Simulation summary

[r2SCAN] Mg₂Ta₃O₈ [C2/m, monoclinic]: cell volume per atom = 11.8 Å3/atom
[PBEsol] InGaS₃ [P6₁, hexagonal], -3% [0001] uniaxial strain: cell volume per atom = 23.0 Å3/atom
[r2SCAN] RbTiBr3 [P63/mmc] (remark: doubtful: it relaxed to a cell whose proportions differ from the given one's by over 8%): cell volume per atom = 30.9 Å3/atom
[SevenNet-0 (machine-learned potential)] Zn₂Hf₇O₁₆ [R3̄, rhombohedral]: cell volume per atom = 12.0 Å3/atom
[r2SCAN] LuPdSn₂ [P4/nmm, tetragonal]: cell volume per atom = 22.2 Å3/atom
[r2SCAN] Tl₂BaPtO₄ [I4̄m2, tetragonal]: cell volume per atom = 17.7 Å3/atom
[PET-OMAD-S (machine-learned potential)] K₂N₂Cl [C2/m, monoclinic], +1.5% [100] uniaxial strain: cell volume per atom = 23.5 Å3/atom
[r2SCAN] TiVGe4 [F222], +2.4% biaxial strain in the (001) plane: cell volume per atom = 15.7 Å3/atom
[LDA] MgHg₃Se₃Te [Amm2, orthorhombic]: cell volume per atom = 29.5 Å3/atom
[r2SCAN] Co₃PtCu₄ [P2/m, monoclinic]: cell volume per atom = 12.0 Å3/atom
[r2SCAN] Ag₂CdSiSe₃Te [Cm, monoclinic]: cell volume per atom = 27.0 Å3/atom
[PBEsol] Hg₅ZnS₄TeSe [Pm, monoclinic], at p = 2 GPa: cell volume per atom = 25.5 Å3/atom
[r2SCAN] Zr4C2NO [P-1]: cell volume per atom = 12.6 Å3/atom
[MACE-MPA-0 (machine-learned potential)] Ti₇In₄ [R3̄m, rhombohedral], +0.5% [0001] uniaxial strain: cell volume per atom = 19.3 Å3/atom
[PBEsol] Co₅Ni₂Si₂Ge₂ [P3m1, trigonal], -1% [112̄0] uniaxial strain: cell volume per atom = 11.3 Å3/atom
[PET-MAD-S 1.6 (machine-learned potential)] Ca₂GeS₄ [P2₁/m, monoclinic], -2.4% [001] uniaxial strain: cell volume per atom = 22.8 Å3/atom
[PET-MAD-S 1.6 (machine-learned potential)] Ba2BiTaO6 [C2/m], -1% uniaxial strain along [100]: cell volume per atom = 15.7 Å3/atom
[PET-MAD-S 1.6 (machine-learned potential)] Ti₃Ru₂Cu [P4/mmm, tetragonal], +2.4% [001] uniaxial strain: cell volume per atom = 14.7 Å3/atom
[PET-MAD-S 1.6 (machine-learned potential)] TaTcIrAl [P4/nmm, tetragonal]: cell volume per atom = 14.9 Å3/atom
[WC] SrTiH4 [R-3m], at 6 GPa: cell volume per atom = 9.6 Å3/atom
[PBEsol] Fe₄GaAlN₂ [P6̄m2, hexagonal]: cell volume per atom = 10.2 Å3/atom
[PBEsol] LaLuV2O8 [I-4m2], -0.8% biaxial strain in the (100) plane: cell volume per atom = 13.6 Å3/atom
[PBEsol] K₂NaYCl₆ [R3̄, rhombohedral], -1.5% (0001) biaxial strain: cell volume per atom = 27.9 Å3/atom
[SevenNet-0 (machine-learned potential)] Mg₄Pt₂GaSn [P6̄m2, hexagonal], -0.5% [11̄00] uniaxial strain: cell volume per atom = 19.0 Å3/atom
[r2SCAN-L] CdIrNiGa [F4̄3m, cubic]: cell volume per atom = 14.8 Å3/atom
[HSE06] Be₂Zn₅S₇ [R3m, rhombohedral], +1% (0001) biaxial strain: cell volume per atom = 18.6 Å3/atom
[PBEsol] VMo₂SiN₂ [P4mm, tetragonal]: cell volume per atom = 11.1 Å3/atom
[r2SCAN+rVV10] gamma-iron disilicide: cell volume per atom = 12.7 Å3/atom; vs experiment: FeSi2 (P4/mmm): volume = 12.88 Å³/atom (diffraction)
[HSE06+D3] carbon dioxide [P4₂/mnm, tetragonal] (remark: doubtful: two programs disagree under rVV10): cell volume per atom = 15.1 Å3/atom; vs experiment: CO2 (Pa-3): volume = 14.82 Å³/atom (150 K, diffraction)
[PBEsol] TaWSe₅ [C2/c, monoclinic]: cell volume per atom = 24.4 Å3/atom
[PBEsol] Pb₄SnS₅ [R3̄m, rhombohedral]: cell volume per atom = 25.3 Å3/atom
[BLYP] CaRhO₆Br [P312, trigonal], +1.2% (0001) biaxial strain: cell volume per atom = 13.5 Å3/atom